formula & symmetry & case & theory & result & expt. \\
\hline
Li11MgNi4Ag2 & Cm & - & PBEsol & density 3.723 g/cm³; mean distance to the nearest neighbour 2.523 Å; lattice constant a 17.04 Å; lattice constant b 4.308 Å; lattice constant c 7.254 Å; β of the conventional cell 112.6 ° & - \\
hexagonal Al3 Nb2 Rh1 & P6_3/mmc & - & r2SCAN+SOC & formation energy -0.68 eV per atom & - \\
MnFeAu4Ag12 & P-1 & - & PBEsol & bulk modulus 132 GPa & - \\
rhombohedral Fr1 S2 Y1 & R-3m & - & HSE06 & elastic constant C44 23.55 GPa; Poisson's ratio (Hill average) 0.248; longitudinal speed of sound in a polycrystal 3.879 km/s; transverse speed of sound in a polycrystal 2.246 km/s; elastic Debye temperature 239.4 K & - \\
BaSr2Pd & Cmcm & (001) surface, 15.5 Å film & PBEsol & density of states within about 0.2 eV of the Fermi level 0.721 states/eV per atom & - \\
monoclinic Ba2 In1 Pt2 & C2/c & (010) surface plane, d_slab = 6.2 Å & PBEsol & density of states within about 0.2 eV of the Fermi level 0.619 states/eV per atom & - \\
orthorhombic Mg1 Ni1 Sc1 & Cmcm & (001) surface plane, d_slab = 7.5 Å & PBEsol & surface energy 1.40 J/m² & - \\
trigonal C2 Hf1 Sc3 Sn2 & P3m1 & - & optB88-vdW & density of states within about 0.4 eV of the Fermi level 0.339 states/eV per atom & - \\
tetragonal YLF & - & - & r2SCAN+rVV10 & volume 11.7 Å³ per atom & volume = 11.93 Å³/atom (diffraction) \\
monoclinic Mn1 P2 Rb2 S6 & P2_1/c & (010) surface plane, d_slab = 6.1 Å & LDA & net magnetic moment 0.45 μB per atom & - \\
monoclinic Ge2 N2 O1 & Cm & Cd-for-Ge substitution, 1 out of 12 & HSE06 & substitution energy 5.94 eV & - \\
WPt5 & Cmmm & (100) surface, 5.8 Å film & r2SCAN+SOC & work function 5.32 eV & - \\